Simulation summary

[PBEsol+D3(BJ)] half-Heusler lithium zinc arsenide in F-43m, No. 216, at 4.5 GPa: calculated band gap = 1.07 eV [measured: LiZnAs (F-43m) at ambient pressure: band gap 1.51 eV (300 K, optical absorption edge)]
[HSE] InAl₃Sb₂P₂ in P3m1, No. 156, +1.5% uniaxial strain along [1-100]: calculated band gap = 0.71 eV
[v2-sregTM] Li₅AuO₄ in C2/m, No. 12: calculated band gap = 2.25 eV
[SCAN] Ta₂WCO₂ in Amm2, No. 38: calculated band gap = 0.00 eV
[TASK] CsRbCaCl₄ in I4mm, No. 107, +1.2% biaxial strain in the (001) plane: calculated band gap = 7.37 eV
[HSEsol] TiWCoCu in Pmmm, No. 47: calculated band gap = 0.00 eV
[DD-r2SCANH] fluorine in Cmce, No. 64: calculated band gap = 13.21 eV
[DD-RSH-CAM] KSr2O6I in R-3, +1.5% biaxial strain in the (11-20) plane (remark: doubtful: the cells may differ in a second way, such as a distortion that only some of them made, so their differences needn't come from the stated change): calculated band gap = 6.96 eV
[HSE] rhombohedral antimony in R-3m, No. 166, +1.12% shear strain between [1-100] and [0001]: calculated band gap = 0.00 eV [measured: unstrained Sb (amorphous): band gap 0.1 eV]
[HSE] HfZrPt₂Se₄Te₄ in C2/m, No. 12: calculated band gap = 0.00 eV
[M05] K₃OBr in P4/mbm, No. 127: calculated band gap = 2.92 eV
[GW (G0W0@r2SCAN)] ZrTi₂Ni₃Si₃ in P3m1, No. 156, +1.5% biaxial strain in the (0001) plane: calculated band gap = 1.18 eV
[HSE12s] AlB₃N₃P in R3m, No. 160: calculated band gap = 0.00 eV
[r2SCAN+rVV10+SOC] In₄AlP₄Sb in R3m, No. 160: calculated band gap = 0.00 eV
[GW (G0W0@LDA)] Na3TeF in Pm-3m, at 6 GPa: calculated band gap = 4.62 eV
[HSE] MgZn₃O₄ in P-43m, No. 215, -4.5% uniaxial strain along [001]: calculated band gap = 2.97 eV [measured: Mg0.25Zn0.75O (alloy, wurtzite, P63mc): band gap 3.8 eV (film, 300 K, optical absorption)]
[GGA-PBEsol] RbKAlF5 in Pmmm, +3% shear strain between [010] and [100]: calculated band gap = 6.47 eV
[GGA-PBEsol] delta-AuSn in P63/mmc, +1% uniaxial strain along [11-20], other dimensions held: calculated band gap = 0.00 eV [measured: unstrained AuSn (B8_1, P63/mmc): band gap 0 eV (a metal, no gap)]
[HSE] InGa₃Sb₃As in P3m1, No. 156: calculated band gap = 0.00 eV
[GGA-PBEsol] HfMn₂O₆ in P-31m, No. 162 (remark: not the ground state): calculated band gap = 1.10 eV
[optB88-vdW] PdAuAg in I4mm, No. 107: calculated band gap = 0.00 eV
[AM05+SOC] K₂AcLuSe₄ in P2/m, No. 10: calculated band gap = 1.93 eV
[PBEsol+U] TaBiV₂O₁₀ in Amm2, No. 38, on the lattice of TaNbV2O10: calculated band gap = 1.20 eV
[HSE] wurtzite ZnO in P63mc: calculated band gap = 2.51 eV [measured: band gap 3.44 eV]
[HSE06+D3(BJ)] LuAt₃ in Cmcm, No. 63: calculated band gap = 2.66 eV
[HSE] Au₂InO₄ in I4₁/a, No. 88: calculated band gap = 0.00 eV
[r2SCAN+rVV10] LaPtSi in I4₁md, No. 109: calculated band gap = 0.00 eV [measured: band gap 0 eV (tI12, a metal, no gap)]
[vdW-DF2] BaLi2SiTe3Se in Cm: calculated band gap = 0.93 eV
[HSE] NaTbO₂ in I4₁/amd, No. 141, +1% biaxial strain in the (001) plane: calculated band gap = 4.66 eV
[HSE] Ca2Pd2Sn in Immm: calculated band gap = 0.00 eV
[r²SCAN] NbCuRhAl in P4mm, No. 99: calculated band gap = 0.00 eV
[r2SCANh] zinc-blende GaN in F-43m, -1.6% biaxial strain in the (001) plane: calculated band gap = 2.89 eV [measured: unstrained GaN (cubic, F-43m): band gap 3.3 eV]